First-principles data

With DFT (PBE), we obtain for GdNi [Cmcm] (-3.6% uniaxial strain along [001]) a net magnetic moment of 3.62 μB/atom. Experiment gives unstrained GdNi (orthorhombic CrB type, Cmcm) a saturation moment per atom of 3.6 μB (earlier magnetization measurement).
Calculations on rhombohedral Br1 Mn2 P1 [R3m, rhombohedral] with DFT (PBEsol) (remark: not the ground state) yield a net magnetic moment of 2.23 μB/atom.
Calculations on CaNi5 [P6/mmm] with r2SCAN+rVV10 yield a net magnetic moment of 0.42 μB/atom.
With r2SCAN meta-GGA, we obtain for hexagonal Cr1 I1 Sb1 [P-6m2, hexagonal] (constrained to the WSbI lattice) a net magnetic moment of 1.16 μB/atom.
Calculations on cubic Fe4 In1 Na1 O8 [F-43m, cubic] with rSCAN (remark: not the ground state; doubtful) yield a net magnetic moment of 1.43 μB/atom.
Calculations on cubic Mn3 S4 [Fd-3m, cubic] ((111) biaxial strain, ε = +2.4%) with DFT (PBE) yield a net magnetic moment of 0.43 μB/atom.
Calculations on hexagonal Mo1 S4 V1 [P-6m2, hexagonal] (constrained to the TaMoS4 lattice) with r2SCAN+rVV10 yield a net magnetic moment of 0.16 μB/atom.
Calculations on Ba5Fe2RuO10 [I4/mmm] with r2SCAN meta-GGA yield a net magnetic moment of 0.12 μB/atom.
Calculations on tetragonal Nb1 O4 Ti1 [I-4m2, tetragonal] with PBE+U yield a net magnetic moment of 0.09 μB/atom.
With PBE+U, we obtain for monoclinic Al3 Cr2 Mn1 O9 [P21, monoclinic] a net magnetic moment of 0.27 μB/atom.
With PBE+U, we obtain for tetragonal Cs1 F12 K3 V2 [P-4m2, tetragonal] a net magnetic moment of 0.11 μB/atom.
Calculations on rhombohedral C1 Fe4 Pb1 Ti2 [R-3m, rhombohedral] with DFT (PBEsol) yield a net magnetic moment of 0.38 μB/atom.